First-principles data

formula, symmetry, measured, theory, result
cubic Au2Al3Zn, Pn-3m, -, r²SCAN, lattice constant a 6.016 Å; density 8.242 g/cm³; mean distance to the nearest neighbour 2.605 Å
tetragonal SrMoO4, I4_1/amd, SrMoO4 (I41/a): volume 14.55 Å³/atom (diffraction), LAK, volume 17 Å³/atom